orthorhombic Ce3GaAlSi4 [#38] by r2SCAN => volume 21.3 Å³/atom
Pb(VO)2(PO4)2 [P21/c] by r²SCAN+U => volume 12.6 Å³/atom; vs expt.: volume 12.56 Å³/atom (diffraction)
trigonal LiGaSe2 [#152] by rev-vdW-DF2 => volume 22.9 Å³/atom; vs expt.: LiGaSe2 (Pna21): volume 22.98 Å³/atom (diffraction)
monoclinic Li4TiTcO6 [#12] by r2SCAN => volume 8.7 Å³/atom
cubic RuTe2 by r²SCAN+rVV10 => volume 22.0 Å³/atom; vs expt.: volume 21.75 Å³/atom (diffraction)
cubic Ti3SnB [#221] by PBE => volume 16.1 Å³/atom
orthorhombic V5SnC3H [#31] by PBE => volume 10.5 Å³/atom
orthorhombic ScF3 [#62] by r2SCAN => volume 10.6 Å³/atom; vs expt.: ScF3 (Pm-3m): volume 16.15 Å³/atom (300 K, diffraction)